Compound  Symmetry  Case  lab value  Functional  Remark  Result
In6P2As3Sb  P-4m2  neutral In-on-As antisite (site 2 of 2), 24-atom cell, from the pure elements  -  DFT-r2SCAN  -  E_form 2.40 eV
(1 0 0)-oriented ordered InAs0.8Sb0.2 surface  Imm2, orthorhombic  film thickness 6.6 Å  -  DFT-r2SCAN  -  valence band maximum below the vacuum level 5.06 eV
Cs2AgIrCl6  Fm-3m  (110) surface, 14.2 Å film  -  optB88-vdW  -  valence band maximum below the vacuum level 5.48 eV
Ni15FeMn4  P4/mmm, tetragonal  -  -  BEEF-vdW  -  density of states within about 0.4 eV of the Fermi energy 0.923 states/eV per atom; electron spin polarization in an energy window around EF -4.44 %; largest atomic spin magnetic moment 3.256 Bohr magnetons
C14 TaCo2  P63/mmc  Mn substituting for Co (site 1 of 2), 1 in 24  -  DFT-HSE06  doubtful: the cells may be in different spin or electronic states, so their differences needn't come from the stated change  substitution energy 0.40 eV
ordered Hg0.5Zn0.5S  P-4m2, tetragonal  -  -  DD-RSH-CAM  -  calculated widest DOS gap near the Fermi level EF 1.871 eV; calculated occupied-unoccupied gap 1.871 eV
ZrP  R3m, rhombohedral  neutral Va_P (site 1 of 2), simulation box of 28 atoms  -  DFT (LDA)  -  density of states within about 0.4 eV of the Fermi energy 0.404 states/eV per atom
CuLa3O6  Cmc21, orthorhombic  neutral La_i, simulation box of 40 atoms  -  DFT-r2SCAN  -  largest atomic shift in the host crystal 1.257 Å
(0 1 0)-oriented Rh3GeBi2 surface  Cmc21, orthorhombic  film thickness 10.1 Å  -  DFT-r2SCAN  doubtful: the cell, or its vacuum, may be too small for this result  density of states within about 0.2 eV of the Fermi energy 0.493 states/eV per atom
nevskite (BiSe)  -  Ta_Bi (site 1 of 3), substitution level 1/18  -  SCAN+rVV10  doubtful: the moment doesn't fit the electron count, so bands are partly filled on this k-mesh  calculated occupied-unoccupied gap 0.000 eV
(1 1 0)-oriented Pt2YBa surface  P4/mmm, tetragonal  film thickness 10.1 Å  -  DFT-HSE06  -  calculated bandgap energy 0.00 eV
Li2H4O2BrI  Pmm2, orthorhombic  neutral Va_H (site 1 of 2), simulation box of 40 atoms  -  DFT-HSE06  -  calculated widest DOS gap near the Fermi level EF 2.723 eV; calculated occupied-unoccupied gap 1.958 eV; total spin moment per cell 1 Bohr magnetons; largest atomic spin magnetic moment 0.397 Bohr magnetons
Ti2NbSi2C5  P3m1, trigonal  N_C (next to 3 Si and 1 Ti), substitution level 1/15  -  DFT-r2SCAN  -  density of states within about 0.4 eV of the Fermi energy 0.335 states/eV per atom
Zn2OSe  I-42d, tetragonal  S_Se, substitution level 1/8  -  sX-LDA  -  calculated widest DOS gap near the Fermi level EF 1.728 eV; calculated occupied-unoccupied gap 1.728 eV
NbF4  I4/mmm, tetragonal  nanosheet, 3-layer  -  r2SCAN+D3(BJ)  -  cleavage energy Ecl 0.43 J/m²
beta-LiSn  I41/amd  -  LiSn (phase not stated): band gap = 0 eV (metallic, no gap)  DFT-HSE06  -  calculated bandgap energy 0.00 eV
PdPtTi  Pnma, orthorhombic  Zr_Ti, substitution level 1/8  -  DFT-PBEsol  -  substitution energy -0.17 eV
(0 0 1)-oriented CrB-type MnB surface  -  film thickness 17.6 Å  -  DFT (LDA)  -  density of states within about 0.2 eV of the Fermi energy 0.429 states/eV per atom; electron spin polarization in an energy window around EF 7.85 %; largest atomic spin magnetic moment 3.100 Bohr magnetons
(1 1 0)-oriented Si4C surface  I41/amd, tetragonal  film thickness 9.9 Å  -  BEEF-vdW  doubtful: it includes the strain energy of another functional's geometry  E_surf 1.22 J/m²
Ba8Sb4OH2  I4/mmm  neutral Ba vacancy (next to 4 H), 30-atom cell  -  optB86b-vdW  doubtful: the moment doesn't fit the electron count, so bands are partly filled on this k-mesh  total spin moment per cell 0.662 Bohr magnetons; largest atomic spin magnetic moment 0.044 Bohr magnetons
VSnO4  I41md  (100) surface, 9.8 Å film  -  DFT-r2SCAN  -  E_surf 0.74 J/m²
Ba3Fe2O5Te  P4/mmm  -  -  DFT-r2SCAN  not the ground state  length of lattice vector a 4.063 Å; c 12.10 Å
Y2CaSe4  P2/m, monoclinic  neutral Va_Se (5-fold site), simulation box of 28 atoms  -  DFT-r2SCAN  -  total spin moment per cell 0.000 Bohr magnetons; largest atomic spin magnetic moment 0.042 Bohr magnetons
Ga2WHf2  P4/mbm, tetragonal  neutral W_Hf, simulation box of 30 atoms  -  rev-vdW-DF2  -  density of states within about 0.4 eV of the Fermi energy 0.506 states/eV per atom
ordered In4.5Ga0.5Sn  P4/mmm, tetragonal  neutral Sn_In (site 2 of 4), simulation box of 24 atoms  -  DFT-r2SCAN  -  density of states within about 0.4 eV of the Fermi energy 0.472 states/eV per atom
Zn4Pt4Sr3  I-43m, cubic  -  -  DFT-r2SCAN  -  density of states within about 0.4 eV of the Fermi energy 0.354 states/eV per atom
behoite (BeH2O2)  -  P_O (site 2 of 2), substitution level 1/16  -  DFT-r2SCAN  doubtful: the cell isn't fully relaxed  substitution energy 6.62 eV
Fe3Al2B2  Cmmm  (100) surface, 5.8 Å film  -  DFT-PBEsol  -  total magnetic moment per atom 0.47 Bohr magnetons per atom
(1 0 0)-oriented InRh2La2 surface  P4/mbm, tetragonal  film thickness 7.6 Å  -  MS-B86bl  -  density of states within about 0.2 eV of the Fermi energy 0.431 states/eV per atom
VB  I41/amd, tetragonal  -  VB (Cmcm): volume = 9.16 Å³/atom (295 K, diffraction)  DFT-r2SCAN  -  average volume per atom 9.0 Å3/atom
Al  P31m, trigonal  -  -  DFT (LDA)  doubtful  density of states within about 0.4 eV of the Fermi energy 0.456 states/eV per atom
WK2O3S  C2/m, monoclinic  neutral Va_W, vs. pure elements, 28 atoms/cell  -  r2SCAN+rVV10  doubtful: it includes the strain energy of another functional's geometry  E_form 3.97 eV